DFT results

When InGaAsSb (No. 25) is calculated with r²SCAN, the V/N is 29 Å³ per atom.
When FeCo2 (No. 187) (+1.2% biaxial strain in the (0001) plane) is calculated with GGA-PBEsol, the V/N is 11 Å³ per atom.
When MnFeNi6 (P4/mmm) is calculated with GGA-PBEsol, the V/N is 11 Å³ per atom.
We ran PET-MAD-S 1.6+D3(BJ) (machine-learned potential) on wurtzite HgTe and found that its V/N is 35 Å³ per atom. When HgTe (F-43m) is measured, the volume is 33.85 Å³/atom (diffraction).